Within GFN1-xTB (tight binding), ordered NbS0.25Se1.75 (space group P3m1, no. 156) ((0001)-plane biaxial strain: -1%) is found to have a V/N of 17 Å³/atom. rock-salt LiH was studied in GGA-PBEsol, where its V/N equals 8 Å³/atom. When LiH (Fm-3m) is measured, the volume is 8.45 Å³/atom (diffraction).